compound	symmetry	measured	method	result
SrGa2I4	C2/m	-	r²SCAN+rVV10	hole mass (at 9° from a) 0.66 m_e; hole mass (at 9° from the normal to the ab plane) 1.3 m_e; hole mass (along b) 2.2 m_e
Na3Ce2ScS6	C2/m	-	DFT-r2SCAN	mean electron effective mass 1.10 m_e
Y4Sc2Zn3C3	C2/c	-	DFT-r2SCAN	mean Bader charge (Y) 1.68 e; mean Bader charge (Sc) 1.61 e; mean Bader charge (Zn) -1.03 e; mean Bader charge (C) -2.27 e
CrN2	P6_3/mmc	bulk modulus 286 GPa (in situ high-pressure X-ray diffraction)	DFT-r2SCAN	shear modulus 250 GPa; Young's modulus 604 GPa; Poisson ratio 0.21; density 5.69 g/cm³; hydrostatic bulk modulus 327 GPa; universal anisotropy index 0.65
Ni6As	P4/mmm	-	DFT-r2SCAN	largest spin moment within a sphere 0.99 μB
PdSiTe4	Cmc21	-	r²SCAN+rVV10	mean Bader basin volume (Pd) 19.1 Å³; mean Bader basin volume (Si) 16.6 Å³; mean Bader basin volume (Te) 33.2 Å³
HfNbC2	R-3m	-	DFT-r2SCAN	unscreened plasma energy of free electrons 5.85 eV; least unscreened plasma energy over polarisations 5.78 eV; lowest plasmon 17.80 eV; sunlight absorbed by an opaque piece 48 %; daylight through a 10 nm film 51 %; width of hyperbolic range 0.00 eV
Zr2PtIn	P4/mmm	-	DFT-r2SCAN	nearest neighbours (Zr–Pt) 2.89 Å; nearest neighbours (In–In) 3.10 Å
FeAgZn4	P4/mmm	-	DFT-r2SCAN	net magnetic moment 0.46 μB/atom
Mg4VO5	I4/m	-	r²SCAN+U	mean Bader basin volume (Mg) 4.5 Å³; mean Bader basin volume (V) 9.4 Å³; mean Bader basin volume (O) 13.5 Å³
Mg6RhSn2	P-62m	-	DFT-r2SCAN	field gradient Vzz (Rh) 2.16 ×10²¹ V/m²; field gradient's asymmetry (Rh) 0.00; field gradient Vzz (Sn) 21.9 ×10²¹ V/m²; field gradient's asymmetry (Sn) 0.00
UO2(HSO4)2	P2_1/c	-	DFT-r2SCAN	mean Bader charge (U) 3.16 e; mean Bader charge (H) 0.67 e; mean Bader charge (S) 4.10 e; mean Bader charge (O) -1.27 e
Sr2GdWO6	C2/m	-	r²SCAN+U	largest spin moment within a sphere 6.83 μB
Al3C	R-3m	-	DFT-r2SCAN	absorption of a small sphere in water (400 to 700 nm) 14 μm²/μm³; absorption of a small sphere in water (700 to 1350 nm) 5.3 μm²/μm³
KHICl	Pm	-	r²SCAN+rVV10	hole density of states mass 6.1 m_e; effective density of valence states at 300 K 3.8e+20 per cm³; distance to the next valence band 0.12 eV
Eu3Rh2B2N3	I4/mmm	-	DFT-r2SCAN	states at the Fermi level 1.01 per eV per atom
Sr4Pt4Si	P4_2/n	-	DFT-r2SCAN	plasma frequency 2.57 eV; rms Fermi velocity 3.79 ×10⁵ m/s; resistivity times mean free path 30.6 ×10⁻¹⁶ Ω m²; lowest plasma frequency 2.51 eV; highest plasma frequency 2.60 eV; resistivity times mean free path along best axis 29.9 ×10⁻¹⁶ Ω m²
SrCu2(SeO3)2Cl2	P2_1	-	r²SCAN shifted to the HSE06 gap	refractive index at 589 nm (perpendicular to the ab plane) 1.90; refractive index at 589 nm (along b) 1.91; refractive index at 589 nm (along a) 1.94
Sr2Au3Ga4Si2	Cmmm	-	DFT-r2SCAN	states at the Fermi level per eV per atom of its element (Sr 4d) 0.36; states at the Fermi level per eV per atom of its element (Au 5d) 0.079; states at the Fermi level per eV per atom of its element (Ga 4s) 0.055; states at the Fermi level per eV per atom of its element (Ga 4p) 0.33; states at the Fermi level per eV per atom of its element (Si 3p) 0.35
Cu2AgZn2	P4/mbm	-	DFT-r2SCAN	width of hyperbolic range 0.00 eV; mean interband ε2 from 800 to 2500 nm 33
BaMgCr2O8	P-3m1	-	DFT-r2SCAN	theoretical band gap 2.87 eV
CuPd2Se2	Ibam	-	DFT-r2SCAN	interband ε2 (0.5 eV) 64; interband ε2 (0.75 eV) 55; interband ε2 (1 eV) 39; interband ε2 (1.25 eV) 26; interband ε2 (1.5 eV) 17; interband ε2 (2 eV) 11
Cs2NbBr2Cl4	I4/mmm	-	r²SCAN+rVV10	electron mass (in the ab plane) 3.2 m_e; electron mass (along c) 2.9 m_e
K3Li2Ba3Al4O2(BO3)6F	P-62c	-	DFT-HSE06	theoretical band gap with spin-orbit coupling 5.88 eV